DFT results

We ran BEEF-vdW on TaAg$_{2}$In in P2/m and found that its volume is 19.4 Å³/atom.

We ran HISS on NbPtAl$_{2}$ in P4/mmm (+1.5% uniaxial strain along [001], other dimensions held) (remark: without LO-TO splitting) and found that its highest zone-center phonon frequency is 342 cm-1.

When Ti$_{4}$AuSnC$_{2}$ in P-6m2 is calculated with PET-OMAD-S (machine-learned potential), the volume is 14.0 Å³/atom.

We ran PBEsol on Ca$_{4}$As$_{2}$HBr in R-3m and found that its bulk modulus is 32 GPa.

When CsIrTe2 in R-3m (+2.25% uniaxial strain along [0001]) is calculated with PBEsol, the volume is 30.3 Å³/atom.

We ran r2SCAN on SrFeIrP2 in I-4m2 and found that its lowest optical phonon at the zone centre (negative if imaginary) is 94.71 cm⁻¹.

When Nb in Fddd (+1.5% biaxial strain in the (010) plane, other dimensions held) is calculated with HSE06 (remark: without LO-TO splitting), the highest zone-center phonon frequency is 206 cm-1.

When HfCuSn in F-43m is calculated with SCAN, the density of states within about 0.2 eV of the Fermi level is 0.459 states/eV per atom and the mean Fermi velocity is 6.103 10⁵ m/s.

We ran HSE06 on Ti3Mo3AgCu in R3 and found that its density of states within about 0.2 eV of the Fermi level is 0.775 states/eV per atom.

We ran LDA on Zr2In in P63/mmc and found that its density of states within about 0.4 eV of the Fermi level is 1.004 states/eV per atom.

We ran MACE-MPA-0 (machine-learned potential) on MgPd$_{4}$Zn$_{2}$Ga in P4/mmm (remark: without LO-TO splitting) and found that its highest zone-center phonon frequency is 254 cm-1.

We ran LDA on SrAuGe$_{3}$ in I4mm and found that its density of states within about 0.2 eV of the Fermi level is 0.241 states/eV per atom.

When Mg$_{2}$Zn$_{3}$STe$_{4}$ in R3m is calculated with vdW-DF-cx, the volume is 29.4 Å³/atom.

We ran rVV10 on TiZrSeTe3 in P3m1 and found that its lowest optical phonon at the zone centre (negative if imaginary) is 16.68 cm⁻¹.

We ran PBEsol on Cd$_{3}$ZnS$_{3}$Te in Pm and found that its formation energy is -0.59 eV/atom.

We ran PBEsol on Ga$_{2}$AlB$_{3}$N$_{2}$As$_{4}$ in Cm and found that its lowest optical phonon at the zone centre (negative if imaginary) is 58.46 cm⁻¹.

We ran GFN1-xTB (tight binding) on B3N2P in I-4m2 (+4.5% uniaxial strain along [100], other dimensions held) and found that its calculated band gap is 3.14 eV.

We ran PBEsol on In$_{2}$AlNAs$_{2}$ in P3m1 and found that its elastic constant C33 is 145.0 GPa, its elastic constant C44 is 26.96 GPa, its Poisson's ratio (Hill average) is 0.323, its Vickers hardness (empirical estimate) is 4.506 GPa, its longitudinal speed of sound in a polycrystal is 4.628 km/s and its transverse speed of sound in a polycrystal is 2.366 km/s.

When CdCN$_{2}$ in R-3m (-0.75% uniaxial strain along [11-20]) is calculated with HSE06, the calculated band gap is 3.60 eV.

When ZrGeO$_{4}$ in Cmmm (+0.8% biaxial strain in the (010) plane) is calculated with HSE06, the lattice constant a is 6.557 Å, the lattice constant b is 6.654 Å, the lattice constant c is 3.084 Å, the density is 5.625 g/cm³, the mean distance to the nearest neighbour is 1.947 Å and the shortest distance from Ge to its first shell of neighbours is 1.896 Å.

When ZrGa2Si in P4/mmm is calculated with HSE06 (remark: doubtful), the mean Fermi velocity is 7.192 10⁵ m/s.

We ran HSE06 on K2Pt3Se4 in Fmmm (on the lattice of Rb2Pt3Se4) and found that its calculated smallest direct gap is 2.100 eV.

When TaGe$_{2}$ in Fddd is calculated with HSEsol, the volume is 15.8 Å³/atom. In experiments on TaGe2 (P6222), the volume is 15.79 Å³/atom (diffraction).

When Ti$_{3}$B$_{2}$ in P4/mbm (on the lattice of V3B2) is calculated with MS1, the density of states within about 0.2 eV of the Fermi level is 0.901 states/eV per atom.